PBEsol predicts that rhombohedral CdGaBiSe (space group R3m) has a mean atomic volume of 29.9 Å³ per atom.
AM05+SOC gives trigonal YHf₂N₃ (space group P-3m1) a mean atomic volume of 12.1 Å³ per atom.
r2SCAN predicts that FeB-type HfSi (space group Pnma) (+0.5% biaxial strain in the (100) plane) has a mean atomic volume of 17.0 Å³ per atom. In experiments on unstrained HfSi (Pnma), the volume is 16.97 Å³/atom (diffraction).
LDA predicts that trigonal SbAuNiSn (space group P3m1) has a mean atomic volume of 19.1 Å³ per atom.
PBEsol predicts that Ti2Al (space group P-62m) has a mean atomic volume of 16.3 Å³ per atom.
HSE06 gives orthorhombic PtCd₃ (space group Pmmm) a mean atomic volume of 19.0 Å³ per atom.
PBEsol predicts that Rh2Cu3 (space group I4/mmm) (at 16 GPa) has a mean atomic volume of 11.6 Å³ per atom.
PET-OMAD-S (machine-learned potential) gives trigonal Y₂O₂Se (space group P-3m1) (uniaxial strain ∥ [11-20]: -2%) a mean atomic volume of 16.7 Å³ per atom.
PBEsol predicts that tetragonal CaCuPtSi₂ (space group I-4m2) has a mean atomic volume of 16.5 Å³ per atom.
Stillinger-Weber (force field) gives trigonal ZnS (space group P3m1) ((10-10) in-plane biaxial strain of -1%) a mean atomic volume of 19.6 Å³ per atom. As measured, unstrained ZnS (8-layer polytype, P63mc) has a volume of 19.71 Å³/atom (diffraction).
SevenNet-l3i5 (machine-learned potential) predicts that rhombohedral Sc₂SeO (space group R-3m) has a mean atomic volume of 15.3 Å³ per atom.
r2SCAN gives monoclinic NiP₂ ((010) in-plane biaxial strain of +1.5%) a mean atomic volume of 15.0 Å³ per atom. In experiments on unstrained NiP2 (C2/c), the volume is 14.59 Å³/atom (diffraction).